Computed values

Q: What does DFT (PBEsol) give for CaP2Zn2 (P-3m1) (+1.5% biaxial strain in the (0001) plane) (remark: doubtful)?
A: The lattice thermal conductivity along the c axis at 300 K is 4.427 W/(m K).
Measurements on unstrained CaP2Zn2 (P-3m1) find a thermal conductivity of 3.3 W/(m K) (295 K, experimental lattice thermal conductivity).

Task: estimate the DFT (PBEsol) result for HgZn7S6Te2 (P3m1) (+1% biaxial strain in the (0001) plane) (remark: doubtful).
Answer: lattice thermal conductivity along the c axis at 300 K 2.023 W/(m K)